According to HSE06+D3, TiGe2N4 [R-3m, rhombohedral] has a calculated band gap of 2.06 eV.

According to HSE, MoGeSi [P3212, trigonal] has a calculated band gap of 0.50 eV.

According to HSE, Cu2Se [Pca21] has a calculated band gap of 0.86 eV. Experiment gives Cu2Se (phase not stated) a band gap of 1.2 eV.

According to HSE06+D3, TiCl2 [P63/mmc] has a calculated band gap of 1.52 eV.

At the HSE level, Mg3Sb2Se6 [C2/m, monoclinic] shows a calculated band gap of 1.00 eV.

According to HSE, Pt4Ge3Sb2Te3 [R3] has a calculated band gap of 0.39 eV.

At the HSE level, SnPb2GeTe4 [P1, triclinic] shows a calculated band gap of 0.96 eV.

At the r²SCAN level, In3Hg2 [R-3m, rhombohedral] shows a calculated band gap of 0.00 eV.

At the GGA-PBEsol level, Nb2SiS [P-6m2] shows a calculated band gap of 0.00 eV.

At the HSE level, Be2W2HfC4 [R-3m, rhombohedral] (spin polarisation off) shows a calculated band gap of 0.00 eV.

At the HSE level, K2N4O3 [Amm2, orthorhombic] shows a calculated band gap of 2.22 eV.

According to HSE, Al2GaSb3 [Cc, monoclinic] has a calculated band gap of 1.58 eV.

At the HSE level, Re2PdO8 [C2221, orthorhombic] shows a calculated band gap of 3.01 eV.

At the r²SCAN level, Mg4NiPt [I422] shows a calculated band gap of 0.00 eV.

According to r²SCAN, NbTaSrO4 [Pmc21, orthorhombic] has a calculated band gap of 1.33 eV.

At the HSE level, GeSe [R-3m, rhombohedral] shows a calculated band gap of 0.18 eV. In experiments on GeSe (Pnma), the band gap is 1.08 eV (powder, optical reflectance).

According to r2SCAN+rVV10, stannite GaZn2CuSe4 [I-42m, tetragonal] has a calculated band gap of 1.07 eV.

At the HSE level, Cr2Ga3La3O12 [Ia-3d, cubic] shows a calculated band gap of 4.44 eV.

According to r²SCAN, IrRhV2 [Amm2, orthorhombic] has a calculated band gap of 0.00 eV.

According to DD-RSH-CAM, zincblende AlP has a calculated band gap of 2.50 eV. Experiment gives AlP (F-43m) a band gap of 2.5 eV (300 K).

At the HSE level, AgScSe2 [I41/amd] shows a calculated band gap of 1.00 eV.

At the DD-r2SCANH with spin-orbit coupling level, TlNaSe [F-43m, cubic] shows a calculated band gap of 1.44 eV.

At the HSE level, PtBe2S3 [P-4m2, tetragonal] shows a calculated band gap of 2.07 eV.

At the r2SCANh level, ZnBe4C5N10 [C2, monoclinic] shows a calculated band gap of 4.78 eV.

According to HSE, Cd4HgMg4S9 [P3m1, trigonal] has a calculated band gap of 1.73 eV.

According to r²SCAN, Fe2SiS4 [P-42m, tetragonal] has a calculated band gap of 0.71 eV. Experimentally, Fe2SiS4 (Pnma) has a band gap of 1.54 eV (direct).

According to HSEsol, BeZnTe2 [I-42d, tetragonal] has a calculated band gap of 2.67 eV.

According to r²SCAN, Pt2IrLaSi [P4mm, tetragonal] has a calculated band gap of 0.00 eV.

At the r²SCAN level, cubic Laves phase Co2Y [Fd-3m, cubic] (spin polarisation off) shows a calculated band gap of 0.00 eV. In the lab, Co2Y (Fd-3m) shows a band gap of 0 eV (a metal, no gap).

At the DD-RSH-CAM with spin-orbit coupling level, In11YN12 [Cm, monoclinic] shows a calculated band gap of 1.06 eV.

At the r²SCAN level, W3Ta [Imma, orthorhombic] shows a calculated band gap of 0.00 eV.

At the HSE level, ordered Mg0.5Zn0.5O [P3m1, trigonal] shows a calculated band gap of 3.54 eV. Experimentally, Mg0.5Zn0.5O (alloy) has a band gap of 4.5 eV (film).